Calculated properties

Q: What does PW91 give for a two-dimensional structure of VS2 in P-3m1 (1 layer)?
A: The work function φ is 5.37 eV.

Task: estimate the LDA result for a two-dimensional structure of ZrTaSe4.
Answer: work function φ 5.17 eV

Task: estimate the r2SCAN result for a (111) slab of Ni3Pd (about 8 Å thick).
Answer: work function φ 4.68 eV

Measurements on Na (Im-3m) find a work function of 2.75 eV.
Q: What does PW91 give for the (001) surface of Na in Pm-3n (7.5 Å film)?
A: The work function φ is 2.58 eV.

Task: estimate the r2SCAN result for a (11-20) slab of LiSn2As2 in R-3m (4.0 Å film).
Answer: work function φ 4.19 eV

Task: estimate the PBE result for a (0001) slab of Nb3Te4 in P63/m (9.1 Å film).
Answer: work function φ 4.44 eV

Q: What does vdW-DF-C09 give for a neutral Te vacancy in a sheet of SiTe2 (36-atom cell)?
A: The work function φ is 4.85 eV.

Q: What does PBEsol give for a (1 1 1) slab of fluorite-type PtSn2 (7.6 Å film)?
A: The work function φ is 4.22 eV.

Q: What does PBE+D3 give for a (10-11) slab of SrAl2Si2 in P-3m1 (13.1 Å film)?
A: The work function φ is 4.21 eV.

Q: What does PBE give for a (110) slab of TaC (about 8 Å thick, with Ti for the outermost Ta)?
A: The work function φ is 3.76 eV.

Task: estimate the PBEsol result for the (100) surface of HfTiSi2 in Pmn21 (3.7 Å film).
Answer: work function φ 4.21 eV

Q: What does PBEsol give for the (100) surface of CeRuPO in P4/nmm (4.0 Å film)?
A: The work function φ is 4.24 eV.

Q: What does LDA give for a two-dimensional structure of MoReS4 in C2/m (1 layer)?
A: The work function φ is 4.60 eV.

Q: What does PBEsol give for a (1 0 0) slab of TiIrO4 in Cmmm (12.8 Å film)?
A: The work function φ is 5.89 eV.

Task: estimate the PBE+D3 result for P-site Te (site 1 of 3) in a sheet of GeP (1 in 18) (remark: doubtful).
Answer: work function φ 3.97 eV

Task: estimate the PBE result for a (1 1 0) slab of B2 CoAl (8.0 Å film).
Answer: work function φ 4.85 eV

Task: estimate the LDA result for a (0 1 0) slab of CoFe2 in Cmmm (5.9 Å film).
Answer: work function φ 5.24 eV

Task: estimate the PBE result for the (100) surface of ZrCoH3 in Cmcm (5.3 Å film).
Answer: work function φ 3.64 eV

Task: estimate the rev-vdW-DF2 result for a two-dimensional structure of 3R-Nb2CS2 (2 layers) (remark: doubtful).
Answer: work function φ 5.78 eV

Task: estimate the PBE result for a (1 1 0) slab of RuCoGa2 in P4/mmm (4.1 Å film).
Answer: work function φ 4.69 eV

Task: estimate the PBE result for a (1 0 0) slab of PdSi in P4/nmm (13.6 Å film).
Answer: work function φ 4.71 eV

Task: estimate the PBEsol result for the (11-20) surface of TaSi3C2Ge2 in P3m1 (8.4 Å film).
Answer: work function φ 4.65 eV

Q: What does revPBE give for a (0 0 1) slab of Hf2NbN3 in Immm (14.2 Å film)?
A: The work function φ is 2.84 eV.

Task: estimate the PBEsol result for a (0 1 0) slab of Bi3Sb in Cm (4.5 Å film).
Answer: work function φ 4.30 eV